Calculated properties

* Ag6Si in C2/m: MACE-MPA-0 (machine-learned potential) (remark: without LO-TO splitting) highest zone-center phonon 242 cm⁻¹
* Al2Si2S3O3 in P1: SevenNet-0 (machine-learned potential) volume 14.8 Å³ per atom
* CdHg2Zn2Se5 in R3m, +3.6% biaxial strain in the (0001) plane: r2SCAN meta-GGA lattice constant a 4.355 Å, lattice constant c 50.67 Å, density 6.220 g/cm³, mean distance to the nearest neighbour 2.570 Å, shortest distance from Se to its first shell of neighbours 2.444 Å, longest distance from Se to its first shell of neighbours 2.680 Å
* strontium disulfide in C2/c: DFT (PBEsol) volume 24.5 Å³ per atom
* Pb4SnS3Te2 in Imm2: LAK (remark: doubtful: it includes the strain energy of another functional's geometry) formation energy -0.50 eV per atom
* CaTi2Pt2 in I4/mmm: MS-B86bl volume 20.2 Å³ per atom
* Pt8NiPd in P4/m, -0.8% biaxial strain in the (001) plane: DFT (PBEsol) magnetic moment 0.14 μB per atom
* Ga3AlSbAs3 in Pmm2: PET-OMAD-S (machine-learned potential) elastic Debye temperature 302.3 K
* Ti3VC2Sb2 in P3m1: HSE06 hybrid DFT density of states within about 0.2 eV of the Fermi level 0.380 states/eV per atom
* HfZrS3Te in P3m1: r²SCAN+D3(BJ) volume 24.5 Å³ per atom
* Cs2CaGeCl6 in Fm-3m: PET-MAD-S 1.6 (machine-learned potential) formation energy -2.06 eV per atom
* BaMg2As2 in I4/mmm: r²SCAN+rVV10 volume 25.5 Å³ per atom
* NaAgPtCl6 in P312: DFT (PBEsol) (remark: without LO-TO splitting) highest zone-center phonon 334 cm⁻¹
* ordered Sc0.25Al0.75N in P3m1, -0.5% biaxial strain in the (0001) plane: r2SCAN meta-GGA energy relative to the unstrained cell 0.741 meV/atom, mean in-plane stress, positive in tension -1.891 GPa
* full-Heusler MnCo2Al: DFT-LDA magnetic moment 1.00 μB per atom; vs lab value: saturation moment per atom 1.002 μB (polycrystal, 4.2 K, magnetisation at 70 kOe)
* Ta2NbRh9 in P-3m1: DFT (PBEsol) lowest optical phonon at the zone centre (negative if imaginary) 100.9 cm⁻¹